Crystal, Space group, System, Functional, Remark, Result, measured
Al5BN6, P31m, -, PBEsol, -, calculated band gap 4.44 eV, -
TiMoSSe3, P3m1, +1.6% (0001) biaxial strain, r2SCAN+D3(BJ), without LO-TO splitting, highest optical phonon frequency at Γ 377 cm⁻¹, -
CrB-type NbB, -, -0.8% (001) biaxial strain, r2SCAN, -, lattice parameter a 3.272 Å; cell length b 8.674 Å; c 3.180 Å; density 7.633 g/cm³; mean distance to the closest neighbouring atom 2.146 Å; minimum first-shell distance around B 1.891 Å, "NbB (Cmcm): a = 3.298, b = 8.724, c = 3.166 Å (diffraction, on the paper's own axes); unstrained NbB (Bf, orthorhombic, Cmcm): density 7.6 g/cm³"
RePd8, I4/mmm, -, PBEsol, -, frequency of the lowest Γ-point optical mode (negative values denote imaginary frequencies) 110.3 cm⁻¹, -